Relaxed structures from a DFT study of Au on Nb's site in Nb2O5 (C2/c)

They can include metastable forms and reference structures, such as a clean host or a free molecule. Learned potentials proposed many of the starting structures, and made any amorphous part.

A periodic cell (AuNb47O120, charge +2), relaxed in r2SCAN:
168
Lattice="-12.7944 0 -0.0595 -3.5454 7.3394 -10.813 -3.5454 -7.3394 -10.813" pbc="T T T"
O -17.507 -0.316 -20.997
O -7.43 0.308 -20.194
O -10.23 -0.366 -19.609
O -12.761 0.298 -19.144
O -15.646 -0.238 -18.771
O -11.768 -2.075 -18.263
O -18.14 0.373 -18.275
Nb -9.96 -1.199 -17.558
Nb -6.416 -1.243 -17.551
Nb -16.292 1.319 -17.602
Nb -12.742 1.281 -17.61
O -14.535 2.046 -17.633
O -8.177 -0.467 -17.537
O -17.376 -2.077 -16.96
O -17.374 2.816 -16.967
O -10.983 0.356 -16.928
O -13.521 -0.257 -16.483
O -7.099 -2.744 -16.386
O -7.11 2.174 -16.402
O -16.322 0.309 -16.081
O -9.935 2.71 -16.08
O -9.938 -2.172 -16.021
O -12.466 -2.785 -15.564
O -12.465 2.1 -15.56
O -6.06 -0.356 -15.541
O -8.892 -4.453 -14.871
Nb -7.119 -3.759 -14.856
Nb -10.686 -3.71 -14.883
O -15.271 -1.973 -14.935
Nb -17.038 -1.212 -14.949
Nb -13.489 -1.229 -14.949
O -8.886 0.464 -14.863
Nb -10.665 1.216 -14.879
Nb -7.101 1.184 -14.877
O -15.278 2.896 -14.919
Nb -17.055 3.624 -14.917
Nb -13.497 3.648 -14.899
O -5.237 -2.821 -14.174
O -11.686 -0.357 -14.228
O -5.295 2.087 -14.206
O -11.695 4.545 -14.227
O -14.202 0.288 -13.762
O -14.243 -4.654 -13.676
O -7.77 -2.186 -13.698
O -7.814 2.721 -13.705
O -14.221 5.167 -13.728
O -17.035 -5.185 -13.426
O -17.045 -0.263 -13.401
O -17.065 4.605 -13.383
O -10.672 -2.72 -13.348
O -10.664 2.193 -13.347
O -13.196 -2.078 -12.903
O -13.183 2.814 -12.855
O -6.741 -4.543 -12.836
O -6.766 0.342 -12.829
O -6.797 5.259 -12.83
Nb -4.922 -3.573 -12.317
O -15.978 -2.852 -12.264
Nb -11.375 -6.106 -12.204
Nb -7.802 -6.07 -12.164
O -9.594 -5.342 -12.17
Nb -14.147 -3.552 -12.225
Nb -7.784 -1.186 -12.169
Nb -11.341 -1.139 -12.221
O -9.566 -0.445 -12.181
Nb -14.203 1.268 -12.22
Nb -4.982 1.286 -12.161
O -15.988 1.992 -12.217
Nb -11.402 3.743 -12.172
Nb -7.823 3.712 -12.175
O -9.605 4.446 -12.169
Nb -4.998 6.141 -12.168
Nb -14.249 6.182 -12.2
O -12.389 0.362 -11.558
O -12.559 -4.622 -11.501
O -5.975 -2.188 -11.482
O -6.01 2.812 -11.504
O -12.437 5.282 -11.514
O -14.908 -0.292 -11.063
O -15.637 -5.201 -11.009
O -8.534 -2.716 -11.023
O -8.527 2.166 -11.014
O -14.945 4.618 -11.044
O -8.484 7.107 -10.97
O -11.372 -7.045 -10.655
O -4.196 -4.762 -10.712
O -11.43 -2.198 -10.71
O -11.383 2.733 -10.656
O -4.969 0.265 -10.645
O -4.993 5.178 -10.622
O -7.292 -5.144 -10.196
O -13.954 -2.869 -10.182
O -13.897 2.075 -10.175
O -7.478 -0.369 -10.149
O -7.518 4.536 -10.125
Nb -5.644 -6.266 -9.465
O -10.294 -4.435 -9.526
Nb -12.084 -3.703 -9.534
Nb -8.494 -3.71 -9.498
O -3.903 -1.993 -9.458
Nb -14.92 -1.261 -9.519
O -10.303 0.451 -9.504
Nb -12.088 1.181 -9.498
Nb -8.516 1.176 -9.485
O -3.92 2.903 -9.459
Nb -14.921 3.611 -9.528
Nb -5.704 3.631 -9.457
O -10.357 5.39 -9.506
Nb -8.573 6.049 -9.47
Nb -12.172 6.12 -9.492
Nb -5.679 -1.238 -9.445
Au -14.945 -6.125 -9.277
O -13.109 -0.375 -8.862
O -13.164 -5.252 -8.843
O -6.709 -2.78 -8.813
O -6.72 2.083 -8.812
O -13.138 4.545 -8.838
O -2.938 -4.609 -8.272
O -9.223 -2.182 -8.341
O -2.846 0.278 -8.306
O -9.244 2.717 -8.322
O -2.866 5.149 -8.279
O -5.652 -5.129 -8.019
O -12.092 -2.741 -7.991
O -12.09 2.165 -7.966
O -5.664 -0.268 -7.912
O -5.7 4.611 -7.916
O -8.185 -4.53 -7.471
O -14.604 -2.088 -7.479
O -14.612 2.804 -7.473
O -8.201 0.353 -7.445
Nb -6.388 -3.636 -6.799
O -4.614 -2.871 -6.755
Nb -12.798 -1.186 -6.812
Nb -9.222 -1.194 -6.801
O -11.01 -0.472 -6.82
Nb -6.413 1.274 -6.761
Nb -2.844 1.267 -6.772
O -4.625 1.996 -6.759
Nb -12.807 3.709 -6.805
Nb -9.244 3.704 -6.79
O -11.024 4.439 -6.804
Nb -2.842 -3.592 -6.719
O -13.829 0.353 -6.164
O -7.422 -2.099 -6.118
O -7.436 2.816 -6.111
O -9.951 -2.718 -5.627
O -3.562 -0.274 -5.596
O -9.96 2.19 -5.603
O -12.801 -2.174 -5.278
O -12.805 2.715 -5.279
O -6.406 0.285 -5.23
O -8.924 -0.353 -4.754
O -2.535 -2.813 -4.735
O -2.529 2.078 -4.716
O -5.342 -1.987 -4.059
Nb -7.125 -1.267 -4.084
Nb -3.559 -1.254 -4.063
O -11.728 0.428 -4.127
Nb -13.51 1.144 -4.138
Nb -9.953 1.172 -4.086
O -1.755 -0.375 -3.404
O -8.162 2.099 -3.409
O -4.263 0.283 -2.884
O -7.12 -0.275 -2.536
O -9.644 0.354 -2.06
O -12.479 -0.449 -1.448
O -2.413 0.401 -0.684

A periodic cell (AuNb47O120, charge +4, atomic moments summing to 1.7 μB), relaxed in r2SCAN:
168
Lattice="-12.7944 0 -0.0595 -3.5454 7.3394 -10.813 -3.5454 -7.3394 -10.813" pbc="T T T"
O -17.529 -0.288 -20.953
O -7.427 0.308 -20.171
O -10.216 -0.408 -19.578
O -12.738 0.282 -19.176
O -15.618 -0.251 -18.774
O -11.745 -2.097 -18.257
O -18.126 0.375 -18.236
Nb -16.227 1.375 -17.662
O -14.481 2.063 -17.656
Nb -12.688 1.247 -17.634
Nb -6.426 -1.28 -17.531
Nb -9.936 -1.249 -17.53
O -8.173 -0.472 -17.541
O -17.357 -2.069 -16.978
O -17.34 2.816 -16.977
O -10.959 0.33 -16.936
O -13.509 -0.267 -16.517
O -7.12 -2.768 -16.416
O -7.092 2.174 -16.408
O -16.255 0.359 -16.104
O -9.915 2.7 -16.093
O -9.903 -2.197 -15.983
O -12.453 -2.794 -15.563
O -6.034 -0.351 -15.572
O -12.437 2.067 -15.58
Nb -13.477 -1.213 -14.968
Nb -16.967 -1.1 -15.039
O -8.931 -4.502 -14.883
Nb -7.193 -3.798 -14.882
Nb -10.731 -3.714 -14.875
O -15.245 -1.976 -14.948
O -8.853 0.448 -14.865
Nb -10.622 1.209 -14.889
Nb -7.076 1.19 -14.883
O -15.255 2.876 -14.936
Nb -17.019 3.62 -14.916
Nb -13.461 3.6 -14.94
O -5.217 -2.783 -14.287
O -11.654 -0.368 -14.232
O -5.269 2.084 -14.216
O -11.698 4.539 -14.235
O -14.182 0.297 -13.788
O -14.249 5.147 -13.804
O -14.238 -4.652 -13.678
O -7.733 -2.212 -13.713
O -7.793 2.72 -13.716
O -17.04 -5.193 -13.382
O -17.028 -0.277 -13.419
O -10.647 2.186 -13.355
O -17.03 4.609 -13.38
O -10.67 -2.742 -13.335
O -6.735 -4.529 -12.86
O -13.175 -2.051 -12.933
O -13.175 2.818 -12.868
O -6.739 0.326 -12.841
O -6.769 5.257 -12.82
Nb -4.93 -3.451 -12.55
Nb -14.109 -3.511 -12.261
Nb -14.225 6.111 -12.282
Nb -11.38 -6.112 -12.215
O -15.97 -2.875 -12.249
Nb -7.753 -1.2 -12.18
Nb -11.31 -1.113 -12.238
O -9.535 -0.448 -12.185
Nb -14.19 1.268 -12.234
Nb -4.966 1.274 -12.165
O -15.969 1.99 -12.232
Nb -11.385 3.73 -12.184
Nb -7.803 3.702 -12.183
O -9.588 4.435 -12.171
Nb -4.962 6.134 -12.159
Nb -7.766 -6.067 -12.144
O -9.597 -5.4 -12.117
O -12.371 0.367 -11.57
O -12.556 -4.611 -11.521
O -5.941 -2.185 -11.499
O -5.985 2.802 -11.508
O -12.427 5.281 -11.505
O -14.889 -0.299 -11.079
O -8.506 -2.747 -11.047
O -8.504 2.158 -11.021
O -14.908 4.684 -11
O -8.436 7.078 -10.968
O -15.635 -5.111 -10.916
O -4.108 -4.828 -10.722
O -11.433 -2.186 -10.722
O -4.947 0.254 -10.651
O -11.375 2.731 -10.661
O -11.548 -7.06 -10.63
O -4.974 5.176 -10.611
O -7.287 -5.175 -10.175
O -13.968 -2.895 -10.207
O -7.461 -0.392 -10.171
O -13.888 2.082 -10.187
O -7.479 4.514 -10.126
Nb -12.063 -3.675 -9.564
O -10.291 -4.431 -9.538
Nb -8.485 -3.707 -9.501
O -3.884 -2.021 -9.474
Nb -14.913 -1.263 -9.532
Nb -5.659 -1.253 -9.458
O -10.291 0.444 -9.514
Nb -12.071 1.176 -9.501
Nb -8.496 1.159 -9.498
O -3.894 2.889 -9.476
Nb -14.908 3.598 -9.509
Nb -5.681 3.609 -9.455
O -10.285 5.312 -9.489
Nb -12.041 6.032 -9.453
Nb -8.501 6.026 -9.468
Nb -5.671 -6.301 -9.426
Au -14.945 -6.144 -9.202
O -13.104 -0.379 -8.872
O -13.158 -5.254 -8.825
O -6.692 -2.796 -8.822
O -6.707 2.07 -8.819
O -13.118 4.544 -8.841
O -9.205 -2.188 -8.351
O -2.946 -4.631 -8.257
O -2.841 0.264 -8.309
O -9.235 2.699 -8.336
O -2.843 5.161 -8.291
O -5.634 -5.137 -8.018
O -12.087 -2.737 -8.011
O -12.09 2.159 -7.967
O -5.657 -0.279 -7.925
O -5.677 4.584 -7.907
O -8.152 -4.546 -7.483
O -14.592 -2.097 -7.49
O -8.189 0.341 -7.455
O -14.609 2.809 -7.485
Nb -6.383 -3.625 -6.803
O -4.593 -2.876 -6.769
Nb -12.79 -1.181 -6.815
Nb -9.217 -1.2 -6.806
O -11.001 -0.475 -6.827
Nb -6.405 1.255 -6.762
Nb -2.837 1.252 -6.774
O -4.614 1.983 -6.761
Nb -12.797 3.694 -6.79
Nb -9.237 3.676 -6.804
O -11.018 4.426 -6.819
Nb -2.828 -3.57 -6.687
O -13.824 0.355 -6.154
O -7.407 -2.103 -6.113
O -7.438 2.795 -6.111
O -9.926 -2.743 -5.652
O -3.551 -0.279 -5.582
O -9.96 2.185 -5.597
O -12.792 -2.18 -5.289
O -12.806 2.717 -5.255
O -6.401 0.272 -5.224
O -8.924 -0.358 -4.752
O -2.52 -2.822 -4.742
O -2.534 2.078 -4.706
Nb -7.118 -1.269 -4.08
O -11.741 0.42 -4.117
Nb -13.516 1.147 -4.121
Nb -9.966 1.159 -4.087
O -5.333 -1.985 -4.043
Nb -3.549 -1.257 -4.047
O -1.744 -0.376 -3.393
O -8.172 2.072 -3.363
O -4.241 0.282 -2.858
O -7.132 -0.29 -2.509
O -9.665 0.332 -2.055
O -12.445 -0.444 -1.412
O -2.366 0.428 -0.663

A periodic cell (AuNb47O120, charge -4), relaxed in r2SCAN:
168
Lattice="-12.7944 0 -0.0595 -3.5454 7.3394 -10.813 -3.5454 -7.3394 -10.813" pbc="T T T"
O -7.791 -0.089 -19.683
O -10.364 -0.351 -19.557
O -12.875 0.258 -19.105
O -15.656 -0.317 -18.742
O -11.792 -2.113 -18.257
O -18.192 0.338 -18.118
Nb -16.441 1.244 -17.679
Nb -9.982 -1.137 -17.609
Nb -6.445 -1.149 -17.62
Nb -12.84 1.258 -17.574
O -14.603 1.955 -17.538
O -8.236 -0.484 -17.276
O -17.411 -2.087 -16.976
O -10.993 0.368 -16.915
O -17.389 2.824 -16.947
O -7.093 -2.756 -16.428
O -13.48 -0.298 -16.396
O -7.115 2.15 -16.411
O -10.035 -2.203 -16.088
O -16.368 0.283 -16.069
O -9.951 2.709 -16.035
O -12.503 -2.86 -15.568
O -6.107 -0.395 -15.504
O -12.479 2.087 -15.536
O -8.864 -4.448 -14.9
Nb -10.641 -3.707 -14.908
Nb -7.076 -3.705 -14.884
O -15.296 -2.007 -14.938
Nb -13.496 -1.327 -14.87
Nb -17.062 -1.23 -14.949
Nb -10.691 1.172 -14.885
Nb -7.112 1.16 -14.881
O -15.284 2.889 -14.888
Nb -17.075 3.598 -14.926
Nb -13.511 3.646 -14.882
O -8.897 0.462 -14.821
O -11.691 -0.368 -14.266
O -5.293 -2.81 -14.213
O -5.3 2.055 -14.212
O -11.649 4.492 -14.25
O -14.136 -4.562 -13.859
O -7.825 -2.183 -13.719
O -14.231 0.258 -13.731
O -7.799 2.726 -13.708
O -14.135 5.142 -13.722
O -17.042 -5.168 -13.392
O -10.633 -2.745 -13.363
O -17.069 -0.292 -13.379
O -17.069 4.559 -13.372
O -10.655 2.137 -13.332
O -13.147 -2.061 -12.888
O -13.171 2.775 -12.852
O -6.774 -4.541 -12.831
O -6.801 0.351 -12.819
O -6.79 5.257 -12.817
Nb -11.356 -6.064 -12.203
O -9.557 -5.35 -12.203
Nb -14.262 -3.762 -12.163
Nb -4.976 -3.596 -12.173
O -15.998 -2.864 -12.243
Nb -11.442 -1.236 -12.183
Nb -7.858 -1.194 -12.179
O -9.611 -0.477 -12.212
Nb -14.202 1.245 -12.204
Nb -4.994 1.243 -12.162
O -16 1.964 -12.206
Nb -11.359 3.677 -12.185
Nb -7.803 3.7 -12.166
O -9.575 4.426 -12.188
Nb -4.991 6.119 -12.192
Nb -14.177 6.198 -12.171
Nb -7.781 -6.07 -12.142
O -12.308 -4.496 -11.558
O -12.354 5.205 -11.611
O -6.002 -2.069 -11.509
O -12.405 0.361 -11.53
O -6.007 2.795 -11.509
O -14.834 -5.194 -11.257
O -14.934 4.571 -11.083
O -8.508 -2.737 -11.005
O -14.917 -0.287 -11.024
O -8.53 2.15 -11.022
O -8.511 7.052 -11.021
O -11.324 -7.042 -10.671
O -4.958 5.135 -10.656
O -5.005 -4.595 -10.643
O -11.33 -2.137 -10.633
O -4.986 0.278 -10.62
O -11.357 2.711 -10.632
O -13.779 6.822 -10.295
O -13.879 -2.809 -10.187
O -13.889 2.07 -10.156
O -7.521 -5.284 -10.13
O -7.508 -0.37 -10.137
O -7.497 4.527 -10.132
Au -15.707 -6.418 -9.975
Nb -5.567 -6.209 -9.455
O -10.301 -4.439 -9.484
Nb -12.13 -3.768 -9.483
Nb -8.518 -3.765 -9.477
O -3.919 -1.98 -9.476
Nb -14.91 -1.297 -9.5
Nb -5.711 -1.289 -9.474
O -10.302 0.442 -9.483
Nb -12.095 1.178 -9.486
Nb -8.528 1.17 -9.478
O -3.923 2.89 -9.466
Nb -14.926 3.625 -9.532
Nb -5.702 3.635 -9.461
O -10.318 5.359 -9.543
Nb -12.159 6.109 -9.511
Nb -8.554 6.084 -9.469
O -13.098 4.488 -8.853
O -12.987 -5.234 -8.754
O -6.722 -2.816 -8.811
O -13.118 -0.358 -8.846
O -6.718 2.085 -8.819
O -2.897 -4.406 -8.352
O -9.245 2.723 -8.351
O -9.235 -2.173 -8.317
O -2.853 0.276 -8.303
O -2.806 5.099 -8.286
O -12.089 -2.699 -7.97
O -5.693 -5.168 -7.926
O -5.696 -0.284 -7.948
O -12.081 2.151 -7.947
O -5.666 4.644 -7.943
O -14.602 -2.038 -7.465
O -8.207 0.356 -7.451
O -14.599 2.776 -7.468
O -8.244 -4.55 -7.441
Nb -6.391 -3.666 -6.777
Nb -2.837 -3.649 -6.791
Nb -12.793 -1.213 -6.798
Nb -9.223 -1.2 -6.784
O -11.011 -0.463 -6.79
Nb -2.827 1.243 -6.761
Nb -6.401 1.253 -6.775
O -4.617 1.982 -6.774
Nb -12.833 3.73 -6.813
Nb -9.25 3.695 -6.799
O -11.032 4.423 -6.803
O -4.658 -2.889 -6.721
O -7.437 -2.1 -6.123
O -13.823 0.353 -6.148
O -7.436 2.783 -6.147
O -9.948 2.113 -5.697
O -9.964 -2.732 -5.624
O -3.561 -0.285 -5.605
O -12.811 2.728 -5.279
O -12.789 -2.178 -5.248
O -6.384 0.265 -5.247
O -8.909 -0.366 -4.738
O -2.523 2.069 -4.711
O -2.523 -2.785 -4.635
O -5.34 -1.99 -4.057
Nb -7.142 -1.28 -4.08
Nb -3.562 -1.264 -4.059
O -11.723 0.461 -4.112
Nb -13.511 1.18 -4.111
Nb -9.945 1.224 -4.1
O -8.103 2.063 -3.456
O -1.741 -0.362 -3.391
O -4.235 0.271 -2.868
O -7.104 -0.294 -2.546
O -9.618 0.378 -2.068
O -12.449 -0.525 -1.537
O -2.409 0.342 -0.647

A periodic cell (AuNb47O120, charge -3, atomic moments summing to 1 μB), relaxed in r2SCAN:
168
Lattice="-12.7944 0 -0.0595 -3.5454 7.3394 -10.813 -3.5454 -7.3394 -10.813" pbc="T T T"
O -7.759 0.145 -20.316
O -10.371 -0.355 -19.581
O -12.865 0.269 -19.106
O -15.645 -0.287 -18.734
O -11.775 -2.097 -18.248
O -18.145 0.362 -18.186
Nb -9.958 -1.159 -17.614
Nb -6.379 -1.168 -17.577
Nb -12.762 1.245 -17.57
Nb -16.314 1.286 -17.582
O -8.175 -0.458 -17.55
O -14.529 1.989 -17.463
O -17.375 -2.092 -16.953
O -10.966 0.372 -16.919
O -17.365 2.819 -16.933
O -7.097 -2.729 -16.417
O -13.465 -0.298 -16.389
O -7.087 2.161 -16.406
O -9.969 -2.177 -16.084
O -16.347 0.269 -16.039
O -9.937 2.727 -16.021
O -12.471 -2.841 -15.566
O -6.082 -0.374 -15.51
O -12.453 2.096 -15.519
O -8.867 -4.445 -14.903
Nb -10.651 -3.709 -14.9
Nb -7.087 -3.703 -14.879
O -15.284 -2.009 -14.918
Nb -17.055 -1.26 -14.913
Nb -13.486 -1.317 -14.86
O -8.874 0.459 -14.882
Nb -10.668 1.192 -14.866
Nb -7.094 1.177 -14.871
O -15.289 2.909 -14.873
Nb -17.075 3.644 -14.897
Nb -13.504 3.642 -14.879
O -11.683 -0.354 -14.26
O -5.294 -2.812 -14.207
O -5.288 2.085 -14.194
O -11.665 4.508 -14.232
O -14.15 -4.566 -13.831
O -7.817 -2.171 -13.722
O -14.224 0.269 -13.728
O -7.806 2.732 -13.71
O -14.164 5.155 -13.712
O -17.059 -5.158 -13.398
O -10.627 -2.736 -13.368
O -17.061 -0.286 -13.368
O -17.074 4.629 -13.366
O -10.643 2.151 -13.319
O -13.148 -2.071 -12.874
O -6.792 -4.528 -12.84
O -6.791 0.36 -12.825
O -13.171 2.791 -12.846
O -6.792 5.265 -12.825
Nb -11.391 -6.072 -12.191
Nb -7.835 -6.051 -12.195
O -9.614 -5.329 -12.225
Nb -4.974 -3.606 -12.159
O -16.014 -2.844 -12.24
Nb -11.453 -1.217 -12.205
Nb -7.862 -1.177 -12.184
O -9.613 -0.46 -12.24
Nb -14.206 1.26 -12.203
Nb -4.991 1.253 -12.16
O -16 1.98 -12.201
Nb -11.373 3.709 -12.176
Nb -7.803 3.72 -12.174
O -9.584 4.437 -12.182
Nb -14.21 6.201 -12.172
Nb -14.3 -3.795 -12.132
Nb -4.991 6.184 -12.137
O -12.377 5.23 -11.568
O -12.365 -4.517 -11.518
O -6.003 -2.082 -11.506
O -12.407 0.376 -11.528
O -6.016 2.794 -11.507
O -14.968 -5.227 -11.253
O -14.945 4.58 -11.074
O -8.52 -2.702 -11.014
O -14.915 -0.282 -11.027
O -8.533 2.159 -11.022
O -8.557 7.07 -11.03
O -11.351 -7.044 -10.653
O -4.992 5.116 -10.661
O -4.965 -4.624 -10.637
O -11.307 -2.108 -10.644
O -4.973 0.28 -10.619
O -11.366 2.728 -10.632
O -13.829 6.845 -10.256
O -7.567 -5.247 -10.19
O -13.893 -2.826 -10.17
O -13.897 2.086 -10.154
O -7.498 -0.36 -10.142
O -7.511 4.531 -10.136
Nb -5.668 -6.184 -9.497
O -10.276 -4.412 -9.498
Nb -12.078 -3.69 -9.489
Nb -8.506 -3.723 -9.483
O -3.907 -1.988 -9.462
Nb -14.907 -1.282 -9.501
Nb -5.698 -1.276 -9.475
O -10.304 0.45 -9.48
Nb -12.09 1.184 -9.495
Nb -8.523 1.177 -9.485
Nb -14.922 3.637 -9.522
Nb -5.702 3.624 -9.469
O -10.324 5.358 -9.507
Nb -12.132 6.105 -9.484
Nb -8.546 6.093 -9.489
Au -14.885 -6.204 -9.426
O -3.916 2.901 -9.447
O -6.703 -2.809 -8.813
O -13.123 -0.345 -8.843
O -6.718 2.078 -8.821
O -13.111 4.51 -8.837
O -12.827 -5.165 -8.657
O -2.884 -4.54 -8.334
O -9.23 -2.153 -8.312
O -2.85 0.271 -8.294
O -9.237 2.731 -8.345
O -2.822 5.17 -8.297
O -12.043 -2.631 -7.971
O -12.084 2.157 -7.95
O -5.665 -5.176 -7.891
O -5.688 -0.281 -7.943
O -5.686 4.626 -7.946
O -14.588 -2.074 -7.47
O -14.609 2.8 -7.463
O -8.219 -4.545 -7.444
O -8.201 0.365 -7.444
Nb -6.357 -3.689 -6.787
Nb -2.818 -3.648 -6.786
Nb -12.767 -1.185 -6.791
Nb -9.197 -1.196 -6.77
O -10.992 -0.443 -6.752
Nb -6.401 1.255 -6.772
Nb -2.828 1.255 -6.759
O -4.616 1.986 -6.771
Nb -12.811 3.714 -6.805
Nb -9.235 3.706 -6.8
O -11.021 4.43 -6.794
O -4.611 -2.89 -6.735
O -7.426 -2.103 -6.121
O -13.826 0.365 -6.146
O -7.425 2.798 -6.141
O -9.944 2.135 -5.68
O -9.959 -2.724 -5.609
O -3.553 -0.28 -5.599
O -12.799 2.722 -5.271
O -12.788 -2.16 -5.245
O -6.385 0.271 -5.241
O -2.522 -2.796 -4.683
O -8.906 -0.355 -4.727
O -2.527 2.083 -4.715
O -5.335 -1.992 -4.061
Nb -7.137 -1.276 -4.078
Nb -3.56 -1.266 -4.06
O -11.73 0.462 -4.092
Nb -13.52 1.176 -4.107
Nb -9.952 1.224 -4.098
O -1.75 -0.357 -3.379
O -8.116 2.075 -3.445
O -4.277 0.282 -2.914
O -7.116 -0.292 -2.541
O -9.633 0.378 -2.06
O -12.455 -0.455 -1.441
O -2.513 0.363 -0.719

A periodic cell (AuNb47O120, charge -1, atomic moments summing to 1 μB), relaxed in r2SCAN:
168
Lattice="-12.7944 0 -0.0595 -3.5454 7.3394 -10.813 -3.5454 -7.3394 -10.813" pbc="T T T"
O -7.421 0.447 -20.326
O -10.244 -0.36 -19.635
O -12.787 0.271 -19.115
O -15.67 -0.27 -18.768
O -11.755 -2.087 -18.262
O -18.202 0.419 -18.294
Nb -9.964 -1.183 -17.601
Nb -6.405 -1.205 -17.584
O -8.175 -0.455 -17.596
Nb -12.77 1.249 -17.576
Nb -16.331 1.291 -17.599
O -14.563 2.001 -17.592
O -17.379 -2.07 -16.986
O -17.384 2.821 -16.966
O -10.979 0.355 -16.928
O -7.108 -2.727 -16.424
O -13.496 -0.288 -16.399
O -7.113 2.18 -16.411
O -9.951 -2.173 -16.065
O -16.358 0.285 -16.083
O -9.948 2.709 -16.041
O -12.472 -2.827 -15.565
O -6.077 -0.351 -15.557
O -12.468 2.083 -15.539
O -8.879 -4.45 -14.902
Nb -10.669 -3.719 -14.898
Nb -7.104 -3.72 -14.879
O -15.301 -2.005 -14.938
Nb -17.078 -1.268 -14.928
Nb -13.508 -1.309 -14.873
O -8.886 0.451 -14.888
Nb -10.682 1.172 -14.872
Nb -7.106 1.186 -14.885
O -15.284 2.896 -14.906
Nb -17.067 3.631 -14.906
Nb -13.501 3.646 -14.882
O -5.305 -2.804 -14.223
O -11.702 -0.38 -14.23
O -5.296 2.081 -14.211
O -11.665 4.508 -14.234
O -14.196 -4.624 -13.765
O -7.828 -2.175 -13.725
O -14.227 0.249 -13.728
O -7.81 2.73 -13.717
O -14.171 5.149 -13.71
O -17.054 -5.157 -13.392
O -10.652 -2.752 -13.356
O -17.07 -0.283 -13.395
O -17.058 4.606 -13.368
O -10.647 2.144 -13.337
O -13.172 2.78 -12.852
O -6.785 -4.523 -12.848
O -13.19 -2.136 -12.845
O -6.803 0.355 -12.837
O -6.784 5.265 -12.823
Nb -11.369 -6.082 -12.191
Nb -7.801 -6.058 -12.167
O -9.583 -5.341 -12.196
Nb -4.979 -3.607 -12.166
O -16.001 -2.88 -12.236
Nb -11.452 -1.228 -12.208
Nb -7.849 -1.183 -12.191
O -9.637 -0.497 -12.209
Nb -14.211 1.253 -12.206
Nb -4.995 1.257 -12.169
O -16 1.975 -12.215
Nb -11.376 3.701 -12.18
Nb -7.804 3.715 -12.18
O -9.586 4.43 -12.182
Nb -14.208 6.199 -12.177
Nb -4.983 6.16 -12.157
Nb -14.274 -3.778 -12.127
O -12.375 5.228 -11.559
O -12.369 -4.54 -11.528
O -6.02 -2.08 -11.518
O -12.409 0.344 -11.533
O -6.002 2.808 -11.514
O -14.947 -5.226 -11.103
O -14.93 4.581 -11.073
O -8.531 -2.733 -11.016
O -14.924 -0.286 -11.035
O -8.525 2.16 -11.027
O -8.519 7.07 -11.022
O -11.333 -7.057 -10.657
O -4.98 -4.597 -10.636
O -11.364 -2.163 -10.629
O -4.988 0.277 -10.635
O -11.368 2.709 -10.644
O -4.97 5.173 -10.624
O -13.903 -2.827 -10.155
O -13.895 2.069 -10.164
O -13.826 6.858 -10.247
O -7.489 -5.253 -10.144
O -7.511 -0.369 -10.147
O -7.495 4.532 -10.139
Nb -5.611 -6.179 -9.477
O -10.3 -4.447 -9.476
Nb -12.066 -3.686 -9.51
Nb -8.502 -3.733 -9.487
O -3.919 -1.979 -9.467
Nb -14.917 -1.281 -9.507
Nb -5.708 -1.274 -9.477
O -10.301 0.444 -9.485
Nb -12.085 1.17 -9.492
Nb -8.52 1.178 -9.49
O -3.908 2.904 -9.457
Nb -14.908 3.618 -9.534
Nb -5.694 3.625 -9.469
O -10.301 5.366 -9.513
Nb -12.126 6.091 -9.5
Nb -8.529 6.078 -9.49
Au -14.853 -6.102 -9.344
O -13.091 -5.254 -8.842
O -6.719 -2.816 -8.813
O -13.11 -0.371 -8.845
O -6.718 2.08 -8.824
O -13.111 4.508 -8.845
O -2.961 -4.44 -8.313
O -9.237 -2.178 -8.319
O -2.842 0.283 -8.299
O -9.242 2.729 -8.339
O -2.841 5.185 -8.318
O -12.09 2.154 -7.954
O -5.679 -5.164 -7.939
O -12.092 -2.734 -7.95
O -5.695 -0.28 -7.946
O -5.684 4.604 -7.931
O -14.605 -2.046 -7.454
O -14.615 2.812 -7.467
O -8.22 -4.547 -7.433
O -8.211 0.359 -7.446
Nb -6.397 -3.656 -6.77
Nb -12.801 -1.181 -6.79
Nb -9.222 -1.195 -6.788
O -11.012 -0.465 -6.795
Nb -6.409 1.256 -6.775
Nb -2.836 1.264 -6.765
O -4.623 1.986 -6.771
Nb -12.807 3.713 -6.813
Nb -9.236 3.704 -6.799
O -11.02 4.438 -6.807
Nb -2.85 -3.588 -6.735
O -4.645 -2.867 -6.711
O -7.433 -2.102 -6.119
O -13.824 0.369 -6.145
O -7.43 2.803 -6.135
O -9.948 2.157 -5.652
O -9.957 -2.726 -5.616
O -3.553 -0.273 -5.596
O -12.796 -2.166 -5.253
O -12.808 2.734 -5.272
O -6.396 0.269 -5.244
O -2.523 -2.79 -4.679
O -8.919 -0.363 -4.74
O -2.53 2.087 -4.714
O -5.334 -1.985 -4.053
Nb -7.13 -1.275 -4.074
Nb -3.558 -1.247 -4.052
O -11.732 0.457 -4.109
Nb -13.516 1.185 -4.105
Nb -9.949 1.195 -4.097
O -1.742 -0.353 -3.386
O -8.13 2.075 -3.44
O -4.259 0.289 -2.892
O -7.104 -0.286 -2.543
O -9.62 0.363 -2.061
O -12.448 -0.459 -1.444
O -2.447 0.37 -0.693
